{"compound": "Co₂MgAl", "space_group": "I4/mmm, tetragonal", "method": "SevenNet-l3i5 (machine-learned potential)", "volume [Å³ per atom]": 12.3}
{"compound": "LaCoAl", "space_group": "Pbcm, orthorhombic", "method": "PET-OMat-S (machine-learned potential)", "volume [Å³ per atom]": 20.0}
{"compound": "Nb₇WCo₁₆", "space_group": "P4̄3m, cubic", "method": "r²SCAN", "volume [Å³ per atom]": 12.3}
{"compound": "NaAg3ZrS4", "space_group": "P-43m", "method": "r²SCAN+rVV10", "volume [Å³ per atom]": 24.8}
{"compound": "NiAuSn6", "space_group": "R-3", "method": "GGA-PBEsol", "volume [Å³ per atom]": 23.5}
{"compound": "Zr₄Cu₃AuIn₄", "space_group": "P4̄3m, cubic", "method": "r²SCAN", "volume [Å³ per atom]": 20.6}
{"compound": "Mg₄AuCu₂Ga", "space_group": "C2/m, monoclinic", "method": "HSE", "volume [Å³ per atom]": 16.9}
{"compound": "VNiGe", "space_group": "P2₁/m, monoclinic", "method": "r²SCAN", "volume [Å³ per atom]": 12.5}
{"compound": "TiTaCo2Al2", "space_group": "Pm", "method": "r²SCAN", "volume [Å³ per atom]": 13.8}
{"compound": "ZnTeO₃", "space_group": "Pnma, orthorhombic", "experimental value": "ZnTeO3 (Pbca): volume = 14.46 Å³/atom (diffraction)", "method": "GGA-PBEsol", "volume [Å³ per atom]": 11.9}
{"compound": "SrCa₃Ag₂Pd₂", "space_group": "P4̄m2, tetragonal", "method": "r²SCAN", "volume [Å³ per atom]": 24.3}
{"compound": "Pt₈ZnCd₅Al₂", "space_group": "Amm2, orthorhombic", "method": "GGA-PBEsol", "volume [Å³ per atom]": 15.8}
{"compound": "TiNbWAl", "space_group": "F4̄3m, cubic", "method": "r²SCAN+SOC", "volume [Å³ per atom]": 16.4}
{"compound": "Sc4AsSe4", "space_group": "I4/m", "method": "r²SCAN", "volume [Å³ per atom]": 22.5}
{"compound": "Cu2ZnSiO4", "space_group": "C2/m", "method": "GGA-PBEsol", "volume [Å³ per atom]": 10.3}
{"compound": "Au₂Ag₃Pd₅Sn₂", "space_group": "Cm, monoclinic", "method": "HSE", "volume [Å³ per atom]": 17.0}
{"compound": "SrBa2NSb", "space_group": "P4/mmm", "method": "r²SCAN+D3(BJ)-ATM", "volume [Å³ per atom]": 31.3}
{"compound": "Sr₂CaAu", "space_group": "Pnma, orthorhombic", "method": "r²SCAN", "volume [Å³ per atom]": 38.5}
{"compound": "YSbS₃", "space_group": "P2₁/m, monoclinic", "method": "HSE", "volume [Å³ per atom]": 23.1}
{"compound": "Hf₂MoSi₂", "space_group": "P4/mbm, tetragonal", "method": "r²SCAN", "volume [Å³ per atom]": 16.6}
{"compound": "AgBC4P4", "space_group": "P-43m", "method": "TPSS", "volume [Å³ per atom]": 28.2}
{"compound": "Cs₃RbSr₄Sb₄", "space_group": "I4mm, tetragonal", "method": "r²SCAN", "volume [Å³ per atom]": 47.9}
{"compound": "SrCaRuGa", "space_group": "Pm, monoclinic", "method": "HSE", "volume [Å³ per atom]": 31.2}
{"compound": "Y₄RuIr₂", "space_group": "R3̄m, rhombohedral", "method": "GGA-PBEsol", "volume [Å³ per atom]": 21.7}
{"compound": "MoAl₄", "space_group": "I4/m, tetragonal", "method": "SevenNet-0 (machine-learned potential)", "remark": "doubtful: it relaxed to a cell whose proportions differ from the given one's by over 8%", "volume [Å³ per atom]": 15.3}
{"compound": "BaCa₂P₂", "space_group": "P3̄m1, trigonal", "method": "HSE", "volume [Å³ per atom]": 30.8}
{"compound": "Zr₂AuAl₂", "space_group": "P4/mbm, tetragonal", "method": "PET-OMat-S (machine-learned potential)", "volume [Å³ per atom]": 19.0}
{"compound": "In₂GaSb₃", "space_group": "C2/m, monoclinic", "method": "PET-OMat-S (machine-learned potential)", "remark": "doubtful", "volume [Å³ per atom]": 27.3}
{"compound": "HgZn₃S₃Se", "space_group": "R3m, rhombohedral", "method": "HSE", "volume [Å³ per atom]": 22.2}
{"compound": "MgCuAs", "space_group": "P3m1, trigonal", "experimental value": "MgCuAs (P4/nmm): volume = 16.31 Å³/atom (diffraction)", "method": "MACE-MPA-0 (machine-learned potential)", "volume [Å³ per atom]": 18.0}
{"compound": "KGaSe₂", "space_group": "C2/c, monoclinic", "method": "SCAN+rVV10", "volume [Å³ per atom]": 29.0}
{"compound": "Sc₃MnRu₂", "space_group": "P4/mmm, tetragonal", "method": "MACE-MPA-0 (machine-learned potential)", "volume [Å³ per atom]": 17.2}